Simulation summary

As measured, GaAl2N3 (alloy, P63mc) has a band gap of 4.87 eV (film, optical transmittance and reflectance). rMS-RPBEl predicts that GaAl₂N₃ [P3̄m1] (shear strain of +2.4% between the [0001] and [11̄00] directions) has a calculated Eg^dir of 4.078 eV.
HSE gives K₂Mg₂PAs [P4mm] a CBM effective mass of 0.19 mₑ.
HSE gives PtCu2Al [P2/m] (remark: doubtful: it includes the strain energy of another functional's geometry) a formation energy from the elements of -0.5 eV/atom.
PET-OMat-S (machine-learned potential) gives In₅Al₃N₄Sb₄ [R3m] a formation energy from the elements of 0.0 eV/atom.
SevenNet-l3i5 (machine-learned potential) gives Rb₃Br₂Cl [Cmcm] a formation energy from the elements of -1.9 eV/atom.
r²SCAN gives Cd2MgZn3S6 [P1] a static εr of 8.
SG4 gives InAlPAs [R3m] a volume per atom of 24 A^3/atom.
r²SCAN gives VRu2Zn [P4/mmm] (-1.5% uniaxial strain along [110], other dimensions held) (remark: without LO-TO splitting) a maximum zone-center phonon frequency (no LO-TO splitting) of 278 cm-1.